- Si: GGA-PBE calculated E_g (direct) 2.557 eV; vs experiment: smallest direct gap 3.4 eV (298 K, at Γ)
- Ga3InAl2N6 (P31m, trigonal): HSE06@PBE calculated E_g (direct) 3.350 eV
- CuAu-ordered Al0.5Ga0.5N, -2% (001) biaxial strain: GGA-PBEsol calculated E_g (direct) 2.850 eV
- ordered AlP0.5Sb0.5 (P3m1, trigonal), -3% axial strain in the [11-20] direction: SCAN calculated E_g (direct) 0.471 eV
- InP: AM05 calculated E_g (direct) 0.578 eV; vs experiment: band gap 1.35 eV (cubic (-43m))
- Mg2PH (P-6m2), at 6 GPa: HSE calculated E_g (direct) 3.980 eV
- ordered W0.25Mo0.75S2 (P-6m2, hexagonal), -0.75% axial strain in the [11-20] direction: GFN1-xTB (tight binding) (remark: doubtful: it relaxed to a cell whose proportions differ from the given one's by over 8%) calculated E_g (direct) 0.915 eV
- PdPtRb4F12 (R-3m, rhombohedral), -2.4% (0001) biaxial strain: HSE calculated E_g (direct) 3.556 eV
- Mg2SSe (P-4m2): GW (G₀W₀@PBEsol) calculated E_g (direct) 4.192 eV
- Ti2HfBa3O9 (P4/mmm, tetragonal): HSE calculated E_g (direct) 3.267 eV
- c-ZrO2: PBE0@PBE calculated E_g (direct) 6.479 eV; vs experiment: ZrO2 (monoclinic, P21/c): smallest direct gap 5.3 eV (electron energy loss spectroscopy)
- ordered Mg0.75Cd0.125Zn0.125O (P2/m, monoclinic), ε_biax = +1.5% in the (010) plane, all other strains zero: AM05 calculated E_g (direct) 2.597 eV
- SnO2 (P-3m1, trigonal): GW (G₀W₀@PBEsol) calculated E_g (direct) 3.224 eV; vs experiment: SnO2 (P42/mnm): band gap 3.6 eV (bulk)
- SnPbI6 (R3, rhombohedral), -0.8% axial strain in the [11-20] direction: PBE0@PBE calculated E_g (direct) 2.114 eV
- ordered Sn0.25Ge0.125Si0.625 (Cmm2, orthorhombic): HSE calculated E_g (direct) 0.698 eV
- ZrK4CO6 (C2, monoclinic), at the lattice parameters of K4TiCO6: B3LYP calculated E_g (direct) 5.488 eV
- SnSiO4 (P2), +1% biaxial strain in the (001) plane: HSE03 calculated E_g (direct) 4.285 eV
- Cd6SeSTe4 (P3, trigonal), +2.4% axial strain in the [1-100] direction: GGA-PBE calculated E_g (direct) 0.337 eV
- rhombohedral BaTiO3 (R3m): GW (G₀W₀@PBEsol) calculated E_g (direct) 4.695 eV; vs experiment: BaTiO3 (tetragonal, P4mm): smallest direct gap 3.13 eV (single crystal, 298 K, from k^2 extrapolation, optical absorption edge)
- ordered Hf0.5Ti0.5Si0.5Ge0.5O4 (I-4m2, tetragonal), at the lattice parameters of HfZrSiGeO8: mBJ calculated E_g (direct) 3.395 eV
- ordered Si0.5Ge0.25Sn0.25 (Pmm2, orthorhombic), ε_biax = +3% in the (001) plane, all other strains zero: PBE0 (remark: doubtful: the step to a band edge, which was taken from another method's bands, may not hold here) calculated E_g (direct) 1.553 eV
- NbMnCoAl (F-43m), -0.5% biaxial strain in the (001) plane: PBEsol0 (remark: doubtful: the step to a band edge, which was taken from another method's bands, may not hold here) calculated E_g (direct) 1.917 eV
- WHfO5 (Pm, monoclinic): HSEsol calculated E_g (direct) 1.770 eV
- RbInSiO4 (P63): r²SCAN calculated E_g (direct) 3.416 eV